Simulation summary

formula	symmetry	case	method	remark	theoretical band gap Eg [eV]	experiment
rhombohedral MgCaPH	R3̄m, no. 166	-	MS-B86bl	-	1.63	-
triclinic Rb₂TeSeS₄	P1, no. 1	under uniaxial strain of +2.4% in the [001] direction, other dimensions fixed	HSE	-	1.96	-
orthorhombic BAl₃P₄	Amm2, no. 38	-	evGW@r2SCAN	-	1.85	-
orthorhombic SnHgLi₂S₂Se₂	Fmm2, no. 42	-	QSGW	-	2.65	-
trigonal Sn₂Pb₃MgS₆	P3m1, no. 156	-1.5% (0001) biaxial strain	PBE0	doubtful: the step to a band edge, which was taken from another method's bands, may not hold here	0.58	-
orthorhombic RhPdBaGe₂	F222, no. 22	I4̄m2 configuration	GGA-PBEsol	-	0.00	-
tetragonal IrTi₂Ge₂	P4/mbm, no. 127	-	GGA-PBEsol	-	0.00	-
monoclinic AgLa₂As₂O	C2/m, no. 12	+0.8% [001] uniaxial strain	GAM	-	0.21	-
Ruddlesden-Popper Zr₃Ba₄S₁₀	I4/mmm, no. 139	under uniaxial strain of +3% in the [110] direction, other dimensions fixed	PBE0	-	1.89	-
In2Ga3P5	Cm	+2.4% uniaxial strain along [010]	vdW-DF-cx	-	1.11	Ga0.6In0.4P (alloy, F-43m): optical gap 1.85 eV (approximate, 3.5-4 nm film made by ion implantation on GaP(111), optical absorption)
Ti2MoS4Se2	P3m1	-	HSE	-	0.00	-
rhombohedral InBi₃S₆	R3m, no. 160	P = 1 GPa	HSE06+D3	-	1.46	-
wurtzite zinc telluride	-	-	HSE	-	2.18	ZnTe (P63mc): band gap 2.3 eV (nanostructure, micro-photoluminescence of single nanowires at room temperature)
monoclinic C₈H₄Cl₂N₂	C2/c, no. 15	-	HSE06+D3(BJ)	-	3.45	-
LaAgIn5	P4/mmm	-1.5% biaxial strain in the (001) plane	HSE	-	0.00	-
monoclinic Al₂In₃NSb₄	C2, no. 5	-	HSE	-	0.25	-
monoclinic Mg₂SO₄	P2/c, no. 13	-	r²SCAN	-	0.99	-
rhombohedral Ga₅In₂P₇	R3m, no. 160	-	MS0	-	1.41	-
monoclinic AgNi₂S₄	P2/m, no. 10	P = 9 GPa	LDA	-	0.00	-
trigonal V₃HfS₅Te₃	P3m1, no. 156	-	SCAN+rVV10	-	0.00	-
triclinic ZnMg₄S₄Se	P1, no. 1	-	r²SCAN	-	3.61	-
reidite (zirconium orthosilicate)	I4₁/a, no. 88	-	CAM-B3LYP	-	9.40	ZrSiO4 (amorphous): band gap 6.0 eV
orthorhombic Co₅Ge₃	Cmmm, no. 65	-	LDA	-	0.00	-
trigonal Ga₂Pd₄Mg₃	P3̄m1, no. 164	-1.2% (0001) biaxial strain	r2SCAN+SOC	-	0.00	-
tetragonal FeLuNO	P4/mmm, no. 123	AFM ↑↑↓↓	HSE	doubtful: the cells may be in different spin or electronic states, so their differences needn't come from the stated change	0.33	-
triclinic CdZn₅B₂P₂O₁₄	P1, no. 1	-	HSEsol	-	4.84	-
monoclinic Sn₂ZrS₄Se₂	C2/m, no. 12	-	HSEsol	-	1.07	-
rhombohedral GaAu₂RhSc₄	R3̄m, no. 166	P = 1.5 GPa	r²SCAN	-	0.00	-
hexagonal Bi₂FeNb₆	P6̄2m, no. 189	-	HSEsol+SOC	-	0.00	-
Ni4Mo3WS16	C2	-	LAK	-	0.00	-
tetragonal Fe₅ZrTi₄	P4/mmm, no. 123	in the Hf₄ZrFe₅ lattice	GGA-PBEsol	-	0.00	-
Fe14CoCd	Cmmm	+1.2% biaxial strain in the (001) plane	r²SCAN	-	0.00	-